* ordered Zr₀.₅Ti₀.₅O₂ (I-4m2), +0.8% biaxial strain parallel to (001): DFT (PBE) volume 13.2 Å³/atom
* In2GaAlP4 (P3m1), P3m1 order with 10% unlike pairs: GFN1-xTB (tight binding) volume 23.9 Å³/atom
* ordered W₀.₅Mo₀.₅N (Pmma), -1.2% biaxial strain parallel to (010): DFT (PBE) volume 10.0 Å³/atom
* 2H-Ag, hexagonal close-packed starting structure: DFT (PBEsol) volume 16.7 Å³/atom; vs lab value: volume 17.81 Å³/atom (diffraction)